Computed values

## Li2CoPO4F (Pnma)
r²SCAN+U results
volume: 10 Å³/atom
measured: volume 10.08 Å³/atom (293 K, diffraction)

## TlK3P2 (Ibam)
r2SCAN results
volume: 32 Å³/atom

## K4Sr8Nb5V7O36 (I-4m2)
r2SCAN results
volume: 12 Å³/atom

## Sr2VO4F (Pna21)
r2SCAN results
volume: 16 Å³/atom

## Mn4CuAl4Ge (P4/m)
r2SCAN results
volume: 14 Å³/atom

## NiTa2O6 (Pnnm)
r²SCAN+U results
volume: 11 Å³/atom
measured: NiTa2O6 (P42/mnm): volume 11.33 Å³/atom (diffraction)

## InAuO2 (R-3m)
r2SCAN results
volume: 15 Å³/atom

## Ni2InGaO5 (Cmcm)
r²SCAN+U results
volume: 10 Å³/atom

## NiLi5O4 (Pmmn)
r²SCAN+U results
volume: 9 Å³/atom

## AlCr2NbC2 (P63/mmc)
r2SCAN results
volume: 12 Å³/atom

## Fe2NiSiO6 (P-3)
r²SCAN+U results
volume: 12 Å³/atom

## AgMn3AsTe2 (Imm2)
r²SCAN+rVV10 results
volume: 24 Å³/atom